Simulation summary

| Formula | Space group | System | Method | Remark | Result | expt. |
|---|---|---|---|---|---|---|
| grattarolaite (Fe3PO7) | R3m | +2.4% biaxial strain in the (0001) plane | LDA+U | not the ground state | total magnetic moment per atom 1.36 μB/atom | - |
| NbTi₃O₈ | C2/m, monoclinic | biaxially strained by +1.2% in the (001) plane | DFT-PBEsol | - | lattice parameter a 9.425 Å; b-axis length 5.996 Å; unit cell dimension c 4.586 Å; mass density 4.671 g/cm³; avg. NN distance rNN 1.975 Å; minimum first-shell distance around Nb 1.994 Å | - |
| CsBa2PI2 | P-6m2 | on the lattice of CsBa2PBr2 | LAK | doubtful | directionally averaged hole effective mass (harmonic mean) 1.896 m_e | - |
| rock-salt silver iodide | - | - | GW (G₀W₀@PBE) | - | calculated minimum direct band gap 3.562 eV | AgI (P63mc): band gap = 2.8 eV |
| gamma-titanium aluminide | P4/mmm, tetragonal | - | DFT-PBE | - | polycrystalline transverse sound velocity 4.291 km s⁻¹; Debye temperature from elastic constants 559.8 K | - |
| In2CS | P3m1 | -1% biaxial strain in the (0001) plane | DFT-PBE | - | volume 21.1 A^3/atom | - |
| Ga₅As₄Sb | R3m, rhombohedral | biaxially strained by -1% in the (101̄0) plane | MACE-MPA-0 (machine-learned potential) | - | volume 24.5 A^3/atom | - |
| Rb₅SeCl₃ | P6̄2m, hexagonal | - | PBE+D3(BJ) | doubtful | directionally averaged hole effective mass (harmonic mean) 1.793 m_e | - |
| WMoSe₂Te₂ | P3m1, trigonal | +0.75% [112̄0] uniaxial strain | RPBE | - | directionally averaged hole effective mass (harmonic mean) 1.102 m_e | - |
| WTe2 | - | sheet | DFT-r2SCAN | - | IP 4.86 eV | - |
| HfMo₂N₃ | C2/m, monoclinic | biaxially strained by +2.4% in the (010) plane | DFT-PBEsol | - | lattice parameter a 12.79 Å; b-axis length 2.869 Å; unit cell dimension c 7.745 Å; mass density 10.67 g/cm³; avg. NN distance rNN 2.200 Å; minimum first-shell distance around Mo 2.185 Å | - |
| ZrSSe | - | sheet | HSE06@PBE | - | IP 6.34 eV | - |